compound; measured; functional; calculated bandgap energy [eV]
olivine-type Mn2SiS4; -; HSE06; 2.52
cubic antiperovskite Mg3SbN; Mg3SbN (Pm-3m): smallest direct gap = 1.3 eV (film, 295 K, optical absorption onset); HSE06; 1.43